Simulation summary

Q: What does r2SCAN give for Al15HoCa4 (space group R-3m)?
A: The spectral width of the hyperbolic region is 0.00 eV, the chroma is 3, the lightness in CIE L*a*b* colour space is 89, the CIELAB a* is -3, the color coordinate b* is -2 and the smallest eigenvalue of the plasma frequency tensor is 5.10 eV.

Task: estimate the Boltzmann equation in the hybrid HSE06 result for CuLa3O6 (space group P2/m).
Answer: relative coherence contribution to the lattice thermal conductivity at 300 K (HSE06) 7.00 %, ratio of κ_L along the most conductive direction to that along the least conductive at 300 K (Boltzmann transport, HSE06) 1.29, lattice thermal conductivity along the least conductive direction at 300 K (BTE, HSE06) 4.20 W/m-K, HSE06 average phonon linewidth-to-frequency ratio at 300 K 2.5 % and average lattice thermal conductivity at 300 K from the Boltzmann transport equation (HSE06) 4.93 W/m-K

Q: What does r2SCAN give for MgLi11Si4 (space group P-43m)?
A: The ΔR between polarizations at 633 nm is 0 points, the mean interband contribution to Im ε between 800 and 2500 nm is 6.0, the spectrally averaged (700–1350 nm) volume-normalised absorption of a small nanosphere in water is 29.6 μm² per μm³ and the spectrally averaged (400–700 nm) volume-normalised absorption of a small nanosphere in water is 6.2 μm² per μm³.

Q: What does HSE06+D3 give for zirconium diiodide (space group P63/mmc)?
A: The heat of formation is -1.06 eV atom⁻¹.
Experimentally, ZrI2 (phase not stated) has a formation enthalpy of -62 kcal/mol (298 K).

Task: estimate the PBEsol result for the (010) WLaB4 surface (space group Pbam).
Answer: electron work function 3.47 eV

Q: What does r2SCAN+U+rVV10 give for CuLiO2 (space group C2/m)?
A: The magnetization M is 0.00 μB per atom.

Q: What does r2SCAN+rVV10 give for the (11-20) PbRbAt3 surface (space group R3c) (remark: perhaps lowered by a distortion)?
A: The γ_surf is 0.19 J/m².

Q: What does r2SCAN give for the (001) SnBrF surface (space group Pnma)?
A: The γ_surf is 0.06 J/m².

Task: estimate the derived from displacements and Berry phases for the dielectric response (r2SCAN) result for TiCuGd2O6 (space group P21/m).
Answer: mean wavenumber of the polar vibrational modes 144 cm-1

Q: What does r2SCAN+rVV10 give for InRbCsSb2 (space group Cmcm)?
A: The volumetric mass density is 4.59 g cm⁻³, the formation energy ΔE_cp relative to the most competing phases is 31 meV per atom and the energy of cohesion is 2.50 eV atom⁻¹.

Q: What does HSE06+D3 give for Nb2SiTe4 (space group P-1) (temperature: 300) (remark: k-mesh untested)?
A: The phonon thermal conductivity in the direction of highest conductivity at 300 K from HSE06 Boltzmann transport calculations is 18.64 W/m-K, the average lattice thermal conductivity without isotope scattering at 300 K from the Boltzmann transport equation using HSE06 is 13.44 W/m-K, the lattice thermal conductivity along the a axis at 300 K from the Boltzmann transport equation with HSE06 is 4.66 W/m-K, the κ_ph,b (300 K, HSE06 BTE) is 17.13 W/m-K and the HSE06 κ_ph(300 K) along the crystallographic c axis from the Peierls–Boltzmann equation is 18.64 W/m-K.

Q: What does r2SCAN+rVV10 give for CdCs2GeSe4 (space group Pca21)?
A: The volumetric mass density is 4.82 g cm⁻³, the formation energy ΔE_cp relative to the most competing phases is 21 meV per atom and the energy of cohesion is 3.18 eV atom⁻¹.

Q: What does r2SCAN+U give for MnCs6O4 (space group P63mc)?
A: The heat of formation is -1.31 eV atom⁻¹.

Q: What does r2SCAN give for GaBa3LiP2H2S (space group Pmm2)?
A: The volumetric mass density is 4.42 g cm⁻³, the formation energy ΔE_cp relative to the most competing phases is 52 meV per atom and the energy of cohesion is 3.61 eV atom⁻¹.

Task: estimate the Boltzmann equation in PET-MAD, on a structure that the potential relaxed and DFT didn't result for Al2AuBe6AgO10 (space group R-3m) (temperature: 300).
Answer: average κ_L at 300 K (MLIP, BTE) 55.55 W/m-K, average lattice thermal conductivity without isotope scattering at 300 K from the Boltzmann transport equation with a machine-learned interatomic potential 56.61 W/m-K, average fractional linewidth Γ/ω at T = 300 K from the phonon BTE with an ML potential 0.50 %, off-diagonal share of the lattice thermal conductivity at 300 K in an MLIP-based BTE calculation 1.00 %, proportion of heat-carrying phonon scattering due to 4-phonon interactions at 300 K (Peierls-Boltzmann equation, machine-learning force field) 3.0 % and κ-weighted median phonon MFP (MLIP, BTE, 300 K) 38.7 nm

Q: What does r2SCAN+U give for Dy2MoO6 (space group C2/c)?
A: The atomic volume is 12.7 Å3/atom.
Experiment gives Dy2MoO6 (C2/c) a volume of 12.88 Å³/atom (diffraction).

Q: What does r2SCAN+rVV10 give for Zr2P4O13S (space group C2)?
A: The bulk elastic modulus is 74 GPa.

Task: estimate the DD-r2SCANH with spin-orbit coupling result for Al2GaZn4Au3Li10As10 (space group C222).
Answer: computed band gap E_g 0.90 eV

Task: estimate the r2SCAN result for the (100) FeMnTiSi surface (space group F-43m).
Answer: γ_surf 1.89 J/m²

Q: What does r2SCAN+U give for NpTh2O6 (space group P-3m1)?
A: The volumetric mass density is 10.33 g cm⁻³ and the formation energy ΔE_cp relative to the most competing phases is 8 meV per atom.

Task: estimate the r2SCAN result for Ta3Ti (space group C2/m).
Answer: G-modulus 46 GPa and Young's modulus 128 GPa

Q: What does r2SCAN give for KNa4Ca4As4O16F (space group P1)?
A: The heat of formation is -2.32 eV atom⁻¹.

Task: estimate the r2SCAN result for the (111) Mg2Si5As8 surface (space group P-4).
Answer: γ_surf 0.53 J/m²

Q: What does r2SCAN+U give for the (010) triclinic nickel metavanadate surface?
A: The γ_surf is 0.52 J/m².